Computed values

We ran DFT-PBEsol on rutile NbO2 [P42/mnm] (at 6 GPa) and found that its density of states within about 0.2 eV of the Fermi level is 0.479 states/eV per atom.

When Na2TaNbO6 [R3] is calculated with GW (G0W0 from PBE), the calculated smallest direct gap is 4.074 eV.

When RuTi2 [Fm-3m] (constrained to the CoTi2 lattice) is calculated with DFT (r2SCAN), the density of states within about 0.2 eV of the Fermi level is 1.325 states/eV per atom.

We ran DFT-PBEsol on Ba3ZrSn2O9 [P4/mmm] and found that its calculated smallest direct gap is 1.838 eV.

We ran vdW-DF-cx on ZrTi3O8 [P2/m] (remark: doubtful: it includes the strain energy of another functional's geometry) and found that its formation energy is -3.36 eV per atom.

We ran DFT (r2SCAN) on InGa2AsSb2 [I-4m2] and found that its shear modulus (Hill average) is 31.42 GPa, its Young's modulus (Hill average) is 79.17 GPa, its elastic constant C11 is 102.6 GPa, its elastic constant C12 is 21.38 GPa, its elastic constant C13 is 40.25 GPa and its elastic constant C33 is 85.97 GPa.

We ran DFT (r2SCAN) on Na2Mn3AsO8 [R-3m] and found that its largest spin moment on one atom is 3.780 μB.

When Ba2ZrTiO6 [P4mm] (-1% uniaxial deformation along [100]) is calculated with DFT (LDA), the lattice constant c is 4.135 Å, the density is 6.385 g/cm³, the mean distance to the nearest neighbour is 2.110 Å, the shortest distance from Ti to its first shell of neighbours is 1.802 Å, the longest distance from Ti to its first shell of neighbours is 1.945 Å and the mean transverse strain is 0.280 %.

We ran DFT-PBEsol on CsPt2S3 [R-3m] and found that its mean electron effective mass is 0.50 electron masses.

We ran DFT-PBE on LuAl3O6 [R3] (biaxial ε∥ = +0.75%, (11-20) plane) and found that its calculated smallest direct gap is 4.883 eV.

We ran hybrid DFT (HSE06) on NaMnH3 [Pm-3m] (biaxial ε∥ = +1.5%, (111) plane) (remark: not the ground state; doubtful: it includes the strain energy of another functional's geometry) and found that its energy relative to the unstrained cell is -4.926 meV/atom.

We ran DFT-PBEsol on HfTa2TiSi4 [Pmm2] and found that its density of states within about 0.2 eV of the Fermi level is 0.460 states/eV per atom.

When NbCrC [P3m1] is calculated with SevenNet-l3i5 (machine-learned potential), the bulk modulus is 211 GPa.

When Hf2Zr2CN3 [Imm2] (biaxial ε∥ = -2%, (010) plane) is calculated with DFT-PBEsol, the longest distance from C to its first shell of neighbours is 2.293 Å and the strain normal to the (010) plane is 0.772 %.

When tiemannite (HgSe) is calculated with PET-MAD-S 1.6+D3(BJ) (machine-learned potential), the volume is 29.3 Å³ per atom. When it is measured, the volume is 27.98 Å³/atom (diffraction).

When InFeO3 [Pm-3m] is calculated with PET-OMat-S (machine-learned potential), the shear modulus (Hill average) is 45.51 GPa, the Young's modulus (Hill average) is 122.7 GPa, the elastic constant C11 is 187.8 GPa, the elastic constant C12 is 108.0 GPa, the elastic constant C44 is 49.67 GPa and the Poisson's ratio (Hill average) is 0.348.